DFT results

| Compound | Space group | System | measured | Method | Result |
|---|---|---|---|---|---|
| HfZrSn4S12 | - | sheet, +4% uniaxial strain along a shortest lattice vector | - | GGA-PBE | cell parameter a 7.655 Å; b lattice parameter 9.727 Å; average nearest-neighbour interatomic distance 2.588 Å; distance between the outermost atomic planes 2.929 Å; minimum first-shell distance around Hf 2.577 Å; maximum distance from Hf to its first-shell neighbors 2.591 Å |
| TiZrPb$_2$O$_6$ | Pmm2, No. 25 | started as Pmm2 | - | SevenNet-l3i5+D3(BJ) (machine-learned potential) | average volume per atom 14 Å3/atom |
| AlBNP | P3m1, No. 156 | -3% biaxial strain in the (0001) plane | - | HSE06@PBE | calculated bandgap 1.5 eV |
| WS$_2$ | - | 2D slab, +6% uniaxial strain along a shortest lattice vector | - | GGA-PBE | E$_{vac}$ − E$_F$ 5.8 eV |
| VO$_2$ | - | 2D slab, on the lattice of WO2 | - | PBE+U | magnetic moment per atom 0.3 Bohr magnetons per atom |
| Pd$_3$Lu | Pm-3m, No. 221 | - | volume = 16.35 Å³/atom (diffraction) | SevenNet-0 (machine-learned potential) | average volume per atom 17 Å3/atom |
| NiPtSi$_2$ | Pmn2$_1$, No. 31 | -0.8% biaxial strain in the (001) plane | - | PET-OMat-S (machine-learned potential) | average volume per atom 14 Å3/atom |
| Ti$_2$SrBaO$_6$ | Pm, No. 6 | - | - | PET-OMAD-S (machine-learned potential) | average volume per atom 12 Å3/atom |
| SiSn | R3m, No. 160 | - | - | GGA-PBE | hole effective mass m$_h$* harmonically averaged over directions 0.055 m_e |
| NbTa$_3$O$_{10}$ | Pm, No. 6 | +1.5% uniaxial strain along [001] | - | GGA-PBE | average volume per atom 14 Å3/atom |
| orthorhombic NaBF$_4$ | - | - | - | RPBE | calculated minimum direct band gap 8.103 eV |
| AlGdO$_3$ | P3m1, No. 156 | - | AlGdO3 (perovskite, Pnma): formation enthalpy = -1785 kJ/mol, or -3.7001 eV/atom (298 K) | SevenNet-0 (machine-learned potential) | ΔE$_f$ -3.0 eV atom⁻¹ |